* CdSe (Fm-3m): PBE atomic volume 24 Å³ per atom [measured: CdSe (P63mc): volume 28.05 Å³/atom (diffraction)]
* Sc2Ga2Al3N7 (Cm): PET-OMAD-S (machine-learned potential) atomic volume 10 Å³ per atom
* Hf3TiO8 (Immm), -3% uniaxial strain along [100]: PBEsol (remark: doubtful) energy relative to the unstrained structure 13.90 meV atom⁻¹
* alpha-BeCl2: LDA directional harmonic mean hole mass ⟨1/mh*⟩⁻¹ 2.556 m₀